First-principles data

PBEsol run on SiO2 (P212121), -0.5% biaxial strain in the (001) plane finished: volume = 14.8 Å³/atom [expt.: unstrained SiO2 (P212121): volume 15.57 Å³/atom (diffraction)]
LDA run on palladium monosulfide (No. 194), +1% biaxial strain in the (0001) plane finished: lowest optical phonon at the zone centre (negative if imaginary) = 88.64 cm⁻¹
EAM (force field) run on FeCo3Au3 (Cm), +3% uniaxial strain along [100] finished: energy relative to the unstrained cell = 1.608 meV/atom, uniaxial stress, positive in tension = 1.390 GPa
optPBE-vdW run on Zn7S5SeTe (No. 160) finished: computed band gap = 0.20 eV
PBEsol run on KCoSe2 (No. 15) (remark: not the ground state) finished: density of states within about 0.2 eV of the Fermi level = 0.871 states/eV per atom, largest spin moment on one atom = 0.697 μB
PBEsol run on HfNb2WC4 (No. 160) (remark: without LO-TO splitting) finished: highest zone-center phonon = 672 cm-1
HSE06 run on MgCd3Se2Te2 (No. 35) (remark: doubtful) finished: extinction coefficient at 589 nm = 0.232
r²SCAN run on wolframite-type scandium orthotantalate, +2.4% uniaxial strain along [010] finished: hole mass (harmonic mean over directions) = 1.870 m_e, energy relative to the unstrained cell = 3.392 meV/atom, uniaxial stress, positive in tension = 4.033 GPa
PBEsol run on TiNiC2 (No. 129) finished: density of states within about 0.2 eV of the Fermi level = 0.407 states/eV per atom
LDA run on TiIrCoCu (No. 216), on the lattice of TiIrCoAl finished: density of states within about 0.2 eV of the Fermi level = 1.272 states/eV per atom, mean Fermi velocity = 2.048 10⁵ m/s, spin polarisation near the Fermi level = -25.13 %, largest spin moment on one atom = 0.313 μB
rev-vdW-DF2 run on Pb5CdSe3S3 (No. 123) finished: volume = 27.0 Å³/atom
r²SCAN run on Ca2CuF8 (C2/m) finished: formation energy = -2.88 eV/atom
PBEsol run on dizirconium silicide (No. 140) finished: volume = 18.9 Å³/atom [expt.: volume 19.39 Å³/atom (diffraction)]
r²SCAN run on HfSn2PtS8 (C2/m) finished: volume = 22.7 Å³/atom
PBEsol+DMFT run on RhGa2O6 (No. 58) finished: largest lasting moment of a d shell in the paramagnet = 0.581 μB, largest instantaneous moment of a d shell = 1.596 μB, mass enhancement of the quasiparticles = 1.369
PBEsol run on Cu6ZnO8 (Fm-3m) finished: formation energy = -0.72 eV/atom
PET-MAD-S 1.6 (machine-learned potential) run on In4Al2P3As3 (No. 156) finished: volume = 25.2 Å³/atom
AM05 run on MnCoPtNi (No. 47) finished: density of states within about 0.2 eV of the Fermi level = 1.226 states/eV per atom, spin polarisation near the Fermi level = 31.09 %, largest spin moment on one atom = 2.828 μB
r²SCAN run on CaLaBiZrO6 (No. 146) finished: volume = 15.1 Å³/atom
rSCAN run on SnTiF6 (No. 225) finished: volume = 19.2 Å³/atom
HSE06 run on CaAl2P2 (No. 166), on the lattice of CaAl2As2 finished: computed band gap = 0.85 eV
PET-OMat-S (machine-learned potential) run on FeRh2Ga3 (P4/mmm), on the lattice of FeRh2Al3 finished: bulk modulus = 209 GPa
PBEsol+SOC run on In2CN2O2 (No. 164) finished: computed smallest direct gap = 2.151 eV
LDA run on gamma-molybdenum monocarbide finished: volume = 10.1 Å³/atom